First-principles data

According to HSE06, NaCu2 in Fd-3m has a calculated E_gap of 0.0 eV.

According to HSEsol, magnesium germanium arsenide in I-42d has a calculated E_gap of 1.4 eV.

According to r²SCAN+rVV10, orthorhombic copper germanate ((001)-plane biaxial strain: +0.5%) (remark: not the ground state) has a largest on-site spin moment of 0.688 μ_B.

According to r²SCAN, Ca2RhCuGa in Imm2 has a mean density of states in a window of roughly ±0.2 eV centred on EF of 0.469 states/eV per atom.

According to HSE06+D3(BJ), InSbS3 in C2/m (+1% equibiaxial strain in (100), other strain components zero) has a min. optical phonon freq. at Γ (imag. as negative) of -38.47 cm-1.

At the r²SCAN level, Ga3SbN3As in P3m1 shows a volume per atom of 16 Å³/atom.

According to HISS, Ti4ZnInO2 in P-6m2 (+2.4% equibiaxial strain in (10-10), other strain components zero) has a mean density of states in a window of roughly ±0.2 eV centred on EF of 0.465 states/eV per atom, an E(ε) − E(0) of 17.93 meV per atom and an average in-plane stress (σxx + σyy)/2 (tensile > 0) of 8.380 GPa.

At the r²SCAN level, ScInW2N6 in Pm (remark: without LO-TO splitting) shows a highest phonon wavenumber at q = 0 (without LO–TO splitting) of 977 cm-1.

According to PBEsol, Sc3RuAg2 in P4/mmm has a bulk modulus B of 108 GPa.

At the PET-OMAD-S (machine-learned potential) level, Sr2Cd4AlInSi2 in C2 (at p = 1.5 GPa) shows a min. optical phonon freq. at Γ (imag. as negative) of 51.15 cm-1.

According to SevenNet-0 (machine-learned potential), RbFeSe2 in I-4m2 (remark: not the ground state) has a formation energy of -0.6 eV atom⁻¹.

At the PBEsol level, LaPdCuZn in R3m shows a formation energy of -0.5 eV atom⁻¹.

According to r²SCAN+rVV10, Rb2FeBr4 in I4/mmm (remark: not the ground state) has a largest on-site spin moment of 3.642 μ_B.

According to r²SCAN, Mg3N2 in R-3c (-0.5% uniaxial strain along [0001]) has an E(ε) − E(0) of 0.193 meV per atom and a uniaxial stress (tension positive) of -0.941 GPa.

At the r²SCAN level, cubic perovskite barium zirconate ([110]–[001] shear strain: +4.5%) (remark: without LO-TO splitting) shows a highest phonon wavenumber at q = 0 (without LO–TO splitting) of 509 cm-1. In the lab, unstrained BaZrO3 (cubic perovskite, Pm-3m) shows a highest zone-centre phonon of 516 cm⁻¹ (single crystal, infrared reflectivity with Kramers-Kronig analysis).

According to SevenNet-0 (machine-learned potential), Ba2SrIn2O6 in C2/m has a formation energy of -2.0 eV atom⁻¹.